When orthorhombic ordered In0.25Al0.75P0.25Sb0.25As0.5 [Amm2, #38] is calculated with PET-OMat-S (machine-learned potential) (remark: without LO-TO splitting), the top zone-centre optical mode is 359 cm^-1.
We ran MACE-MPA-0 (machine-learned potential) on monoclinic Fe8Co5Ni3 [P2/m, #10] (remark: doubtful: it relaxed to a cell whose proportions differ from the given one's by over 8%) and found that its lowest optical-branch frequency at the BZ center (negative for an imaginary mode) is 76.76 cm^-1.
We ran DFT-PBEsol on monoclinic ordered Sn0.5Si4.5C [Cm, #8] (uniaxial strain ∥ [010]: -1%) and found that its volume is 17.1 Å³ per atom.
When trigonal SnPtS3Se [P3m1, #156] ((0001) biaxial strain, ε = -2.4%) is calculated with vdW-DF-C09, the E_strain is 13.90 meV atom⁻¹ and the average of the two in-plane principal stresses (tension taken as positive) is -4.501 GPa.
When tetragonal K2CoNiF6 [P4/mmm, #123] ((001) biaxial strain, ε = -0.5%) is calculated with DFT-PBEsol, the calculated band gap is 0.00 eV.
We ran PET-OMat-S (machine-learned potential) on orthorhombic Y4InN5 [Immm, #71] (remark: without LO-TO splitting) and found that its top zone-centre optical mode is 547 cm^-1.
In the lab, BaTiO3 (P4mm) shows a volume of 12.86 Å³/atom (diffraction). When tetragonal BaTiO3 [P4mm, #99] is calculated with WC, the volume is 12.8 Å³ per atom.
We ran DFT-PBE on γ-Mg2SiO4 (strained +3.6% in shear between [001] and [110]) and found that its E_strain is 4.923 meV atom⁻¹ and its shear stress is 4.507 GPa.
We ran DFT-r2SCAN on trigonal ordered Al0.5Ga0.5N [P3m1, #156] and found that its density ρ is 4.742 g/cm3, its average nearest-neighbor distance ⟨dNN⟩ is 1.906 Å, its a is 3.145 Å, its unit cell dimension c is 5.097 Å and its mean distance between the aluminum site and the 4 closest atoms is 1.901 Å.
We ran PBEsol+D3(BJ) on cubic CsO4Cl and found that its lowest optical-branch frequency at the BZ center (negative for an imaginary mode) is 79.34 cm^-1.
When zinc-blende GaAs [F-43m] (-2% biaxial strain in the (110) plane) is calculated with Tersoff (force field), the E_strain is 7.572 meV atom⁻¹ and the average of the two in-plane principal stresses (tension taken as positive) is -2.655 GPa.
When hexagonal ordered BaAgP0.5As0.5 [P-6m2, #187] is calculated with SevenNet-0 (machine-learned potential), the bulk modulus B0 is 46 GPa.